r2SCAN predicts that TaWMoN3 in No. 146 has a cell volume per atom of 10.4 Å³/atom.
LDA predicts that HfN in P63/mmc has a near-Fermi-level density of states (DOS, window half-width ≈ 0.2 eV) of 0.272 states/eV per atom and a mean carrier speed at the Fermi energy of 5.137 10⁵ m/s.
r2SCAN gives SrPb3 in Pm-3m (-1% biaxial strain in the (001) plane) (remark: doubtful) a near-Fermi-level density of states (DOS, window half-width ≈ 0.2 eV) of 0.456 states/eV per atom, a mean carrier speed at the Fermi energy of 4.742 10⁵ m/s and an elastic strain energy of 0.774 meV atom⁻¹.
PBE predicts that CoGe2NiSi4 in No. 6 (on the lattice of CoPt2NiSi4) has an average nearest-neighbour interatomic distance of 2.264 angstrom and an average nearest-neighbor distance at the 10-coordinate Ge site of 2.740 angstrom.
LDA predicts that GeSb2SeTe3 in Cm has a cell volume per atom of 28.4 Å³/atom.
PBE gives CrTaO4 in Cmmm a Debye temperature Θ_D from the average sound velocity of 555.5 K.
Measurements on SrRuO3 (phase not stated) at ambient pressure find a band gap of 0 eV (metallic, no gap). r²SCAN+rVV10 gives cubic SrRuO3 in Pm-3m (at 5 GPa) a calculated VBM–CBM gap of 0.00 eV.
revPBE predicts that an atomically thin sheet of VNbS4 has a calculated VBM–CBM gap of 0.00 eV.
As measured, CsCuCl3 (hexagonal perovskite, high-temperature phase, P63/mmc) has a transverse speed of sound of 440 m/s (434 K, soft c44 mode, long-wavelength limit, just above Jahn-Teller transition, approximate, inelastic neutron scattering). SCAN gives CsCuCl3 in No. 221 a Hill-averaged Poisson ratio of 0.265, a v_L (polycrystal) of 4.201 km s⁻¹, a transverse wave speed c_T in a polycrystalline solid of 2.375 km s⁻¹ and a Debye temperature Θ_D from the average sound velocity of 273.5 K.
PBEsol predicts that CoNiSi4 in No. 123 (at 3 GPa) (remark: without LO-TO splitting) has an ω_max(Γ) of 444 1/cm.
r2SCAN predicts that ordered W0.375Mo0.625N in No. 12 (+2% uniaxial strain along [001]) has a calculated VBM–CBM gap of 0.00 eV.
Measurements on In0.5Ga0.5P (R3m) find a band gap of 1.8 eV (CuPt-ordered, 298 K, spontaneously ordered sample, approximate value). PBE predicts that CuPt-type In0.5Ga0.5P has a calculated VBM–CBM gap of 0.53 eV.
Experiment gives Ba3Sn2As4 (P21/c) a = 8.066, b = 19.861, c = 7.931 Å (X-ray diffraction, on the paper's own axes). LDA gives Ba3Sn2As4 in No. 14 (+3.6% uniaxial strain along [001]) a cell length a of 7.867 angstrom, a unit-cell edge length b of 19.40 angstrom, a lattice parameter c of 8.148 angstrom, a calculated density of 5.475 g/cm^3, an average nearest-neighbour interatomic distance of 2.832 angstrom and a min. Sn–1NN distance of 2.588 angstrom.
PET-MAD-S 1.6 (machine-learned potential) gives YScN2 in No. 123 a lowest Γ-point phonon frequency excluding acoustic modes (imaginary reported as negative) of 36.71 1/cm.
PBEsol gives Au3InSb in No. 10 a near-Fermi-level density of states (DOS, window half-width ≈ 0.2 eV) of 0.360 states/eV per atom.
PBE predicts that ZrSnS4 in No. 115 (remark: doubtful) has a near-Fermi-level density of states (DOS, window half-width ≈ 0.2 eV) of 0.099 states/eV per atom.
PET-OMAD-S (machine-learned potential) predicts that Zn7SSe6 in No. 44 (+2.4% uniaxial strain along [100]) has an elastic strain energy of 3.033 meV atom⁻¹ and a longitudinal stress in uniaxial tension (+) or compression (−) of 1.840 GPa.
PBE predicts that Ge2Si in No. 44 has a cell volume per atom of 22.8 Å³/atom.
As measured, InTe (Fm-3m) at ambient pressure has a volume of 29.22 Å³/atom (diffraction). PBE+D3(BJ) gives InTe in Fm-3m (at 1 GPa) a cell volume per atom of 28.7 Å³/atom.
PET-OMAD-S (machine-learned potential) gives LuMgAlC2 in No. 115 a single-crystal elastic constant C44 of 70.49 GPa, a Hill-averaged Poisson ratio of 0.199, a v_L (polycrystal) of 6.414 km s⁻¹, a transverse wave speed c_T in a polycrystalline solid of 3.932 km s⁻¹ and a Debye temperature Θ_D from the average sound velocity of 526.7 K.
As measured, unstrained ZrC (cubic, Fm-3m) has a bulk modulus of 223 GPa (polycrystal, 293 K). SevenNet-l3i5 (machine-learned potential) gives ZrC in Fm-3m (on the lattice of TiC) a bulk modulus of 582 GPa.
BLYP gives TaMoN2 in P-3m1 (-0.8% biaxial strain in the (10-10) plane) a near-Fermi-level density of states (DOS, window half-width ≈ 0.2 eV) of 0.428 states/eV per atom, a mean carrier speed at the Fermi energy of 5.677 10⁵ m/s, an elastic strain energy of 2.861 meV atom⁻¹ and a mean in-plane stress (negative in compression) of -5.069 GPa.
MACE-MPA-0 (machine-learned potential) gives SbGaP2 in P3m1 (at 6 GPa) a cell volume per atom of 22.7 Å³/atom.
MACE-MPA-0 (machine-learned potential) predicts that ScCu2GaO4 in No. 164 (-3% biaxial strain in the (0001) plane) has a lowest Γ-point phonon frequency excluding acoustic modes (imaginary reported as negative) of 49.06 1/cm.
PBE+D3(BJ) gives GaB3P4 in No. 215 (remark: doubtful: the gap is so narrow that the bands may be inverted) an electron effective mass m* of 0.23 mₑ.
PBEsol predicts that YScGaN3 in No. 44 has a formation energy of -1.28 eV/atom.
As measured, SrTiO3 (perovskite) has a band gap of 3.2 eV (n-type anode, band-gap light photon energy). HSE06 predicts that SrTiO3 in R3m has a calculated VBM–CBM gap of 3.53 eV.
rev-vdW-DF2 gives Ta2WN3 in No. 155 a near-Fermi-level density of states (DOS, window half-width ≈ 0.2 eV) of 0.366 states/eV per atom.
PBE predicts that TiInN2 in C2/m (+0.5% uniaxial strain along [010]) has a near-Fermi-level density of states (DOS, window half-width ≈ 0.2 eV) of 0.423 states/eV per atom, an elastic strain energy of 0.259 meV atom⁻¹ and a longitudinal stress in uniaxial tension (+) or compression (−) of 1.528 GPa.
revPBE gives β-BiFeO3 in No. 62 a formation energy of -1.10 eV/atom.
r2SCAN gives Hf3ZrN4 in Imm2 a near-Fermi-level density of states (DOS, window half-width ≈ 0.2 eV) of 0.233 states/eV per atom.
PBE gives Tb3NiAlS7 in No. 173 a cell volume per atom of 20.4 Å³/atom.